- pyrite-type GeN2 (Pa-3): mBJ calculated smallest direct gap 4.164 eV
- YRh3B2 (P6/mmm): GGA-PBEsol volume 12.9 Å³/atom
- Cs₂KRbCa₄Sb₄ (I4mm, #107), -1% uniaxial deformation along [100]: r²SCAN calculated band gap 1.93 eV
- HfSc₅Ru₄Ga₂ (I4/mmm, #139): r²SCAN density 7.633 g/cm³, mean distance to the nearest neighbour 2.780 Å, lattice constant a 4.603 Å, lattice constant c 19.45 Å, mean distance from Sc to its 14 nearest neighbours 3.007 Å, mean distance from Hf to its 14 nearest neighbours 2.975 Å
- Al2S3 (C2/m), on the lattice of Ga2S3: rVV10 lowest optical phonon at the zone centre (negative if imaginary) 70.04 cm⁻¹
- Sr₂MgZn (P4mm, #99): r²SCAN density of states within about 0.2 eV of the Fermi level 0.765 states/eV per atom, mean Fermi velocity 4.157 10⁵ m/s, Drude plasma energy (mean over directions) 3.842 eV, Drude plasma energy (in the basal plane) 3.858 eV, Drude plasma energy (along c) 3.810 eV, resistivity times mean free path, ρλ (mean over directions) 19.28 10⁻¹⁶ Ω m²
- Fr₃HCl₂ (P3̄m1, #164): HSE calculated band gap 3.59 eV
- PdCu5 (Cmmm): AM05 density of states within about 0.2 eV of the Fermi level 0.313 states/eV per atom
- Hf₃GeC (Cmcm, #63), using the Hf₃SiC cell parameters: GGA-PBEsol (remark: without LO-TO splitting) highest zone-center phonon frequency 648 cm-1
- Zn₃Sc₂O₆ (R3m, #160): r2SCAN+rVV10 formation energy -2.60 eV/atom
- Ti (P6/mmm), -1.5% uniaxial strain along [0001]: r²SCAN volume 16.8 Å³/atom; vs experiment: unstrained Ti (P63/mmc): volume = 17.64 Å³/atom (diffraction)
- CsZnBiF₆ (P312, #149), biaxial ε∥ = -1.5%, (101̄0) plane: MACE-MPA-0 (machine-learned potential) volume 22.1 Å³/atom
- ZnAlPSe (R3m, #160): HSE calculated band gap 2.93 eV
- Hg3Ga3Te2SeI3 (P31m): optB88-vdW volume 33.0 Å³/atom
- chalcopyrite CuBSe₂: HSE03 calculated smallest direct gap 2.209 eV
- YLiAu4 (R3m), on the lattice of YPdAu4: SCAN density of states within about 0.2 eV of the Fermi level 0.388 states/eV per atom
- Li₃RhO₄ (Cmmm, #65): SevenNet-l3i5 (machine-learned potential) (remark: not the ground state) bulk modulus 96 GPa
- Sc₃InN₄ (Pm3̄m, #221), at 2.5 GPa: MACE-MPA-0 (machine-learned potential) volume 11.7 Å³/atom
- zinc telluride (P3m1, #156): GGA-PBEsol (remark: without LO-TO splitting) highest zone-center phonon frequency 203 cm-1; vs experiment: ZnTe (F-43m): highest zone-centre phonon = 176.8 cm⁻¹ (inelastic neutron scattering at room temperature)
- RuPdAs (F4̄3m, #216): PET-OMat-S (machine-learned potential) bulk modulus 173 GPa
- LiTaN2 (R-3m): SevenNet-0 (machine-learned potential) elastic constant C44 16.55 GPa, Poisson's ratio (Hill average) 0.309
- gray selenium, +0.75% uniaxial deformation along [11̄00]: MACE-MPA-0+D3(BJ) (machine-learned potential) energy relative to the unstrained cell 0.063 meV/atom, uniaxial stress, positive in tension 0.095 GPa
- InBiO₂ (R3̄m, #166): GGA-PBEsol volume 16.7 Å³/atom
- KScS₂ (P3̄m1, #164): DFT-LDA bulk modulus 62 GPa